DFT results

## NiCu(110) surface [Pm-3m], film thickness 8.0 Å
DFT-PBE results
vacuum work function: 4.88 eV

## CoCuAl2 [Pmc21], (010) surface, 15.3 Å film
vdW-DF-C09 results
vacuum work function: 4.35 eV

## Ba2AlSb, (010) film, about 10 Å thick (on the ordered crystal's own axes), with P for the outermost Sb
DFT-PBE results
vacuum work function: 2.67 eV

## VPtNi(010) surface [Imm2], film thickness 9.1 Å
PW91 results
vacuum work function: 4.30 eV

## Na3Sn [I4/mmm], (100) surface, 9.6 Å film
r²SCAN+SOC results
vacuum work function: 2.93 eV

## YSc3In2N6(100) surface [C2/m], film thickness 9.8 Å
DFT (LDA) results
vacuum work function: 4.21 eV

## LaCo2Ge(11-20) surface [R-3m], film thickness 4.0 Å
DFT (LDA) results
vacuum work function: 3.64 eV

## NbWB2(010) surface [Amm2], film thickness 8.0 Å
DFT (LDA) results
vacuum work function: 4.68 eV

## WTe2 [Pmn21], sheet, 2 layers
rev-vdW-DF2 results
vacuum work function: 4.65 eV
experiment: WTe2 (Pmn21): work function = 4.9 eV ((001) face, laser ARPES)

## Ti2CO(11-20) surface [R-3m], film thickness 9.0 Å
PBEsol+U results
vacuum work function: 3.27 eV

## ZrNiGe2(100) surface [Pmn21], film thickness 7.8 Å
DFT-r2SCAN results
vacuum work function: 4.09 eV

## Cs2WCl6, thin (110)-oriented layer, t ≈ 7 Å, outermost Cl atoms replaced with F
DFT-PBEsol results
vacuum work function: 3.35 eV